Computed values

With PET-OMat-S (machine-learned potential), we obtain for Ac4SeS3Br4 [I-42m] a bulk modulus of 44 GPa. Calculations on Cd₅HgS₄Te₂ [P3m1] with PET-OMat-S (machine-learned potential) yield a bulk modulus of 44 GPa. Calculations on NbNiCo₄ [F4̄3m] with DFT-PBEsol yield a bulk modulus of 226 GPa. With MACE-MPA-0 (machine-learned potential), we obtain for FeCuB₂ [Imm2] a bulk modulus of 152 GPa. Calculations on Cd4S2SeTe [P3m1] with DFT-PBEsol yield a bulk modulus of 52 GPa. With MACE-MPA-0 (machine-learned potential), we obtain for Pt₂IrAg [Pmmm] a bulk modulus of 191 GPa. With DFT-PBEsol, we obtain for Cd₃Pd₃Zn₂ [Immm] a bulk modulus of 126 GPa. Calculations on K2NaLiZn2S4 [C222] with PET-OMAD-S (machine-learned potential) yield a bulk modulus of 29 GPa. Calculations on Ti₃AlC [Pm3̄m] with DFT-r2SCAN yield a bulk modulus of 162 GPa. Experimentally, it has a bulk modulus of 140.4 GPa (powder). Calculations on Mg₂LaS₃ [P3̄m1] with DFT-HSE06 yield a bulk modulus of 78 GPa. Calculations on BaCa3Zn4Ge4 [C2/m] with PET-OMat-S (machine-learned potential) yield a bulk modulus of 42 GPa. Calculations on SrLiAs [P6₃/mmc] with PBEsol+D3(BJ) yield a bulk modulus of 48 GPa. With DFT-PBEsol, we obtain for In₂Ga₂AlAs₅ [I4̄m2] a bulk modulus of 64 GPa. With MACE-MPA-0 (machine-learned potential), we obtain for Mg₃Mn₂HgTe₆ [P3m1] (remark: not the ground state) a bulk modulus of 37 GPa. With SevenNet-l3i5 (machine-learned potential), we obtain for MgHfPtPd [F4̄3m] a bulk modulus of 145 GPa. Calculations on Y₂SbSe [R3̄m] with PET-OMat-S (machine-learned potential) yield a bulk modulus of 68 GPa.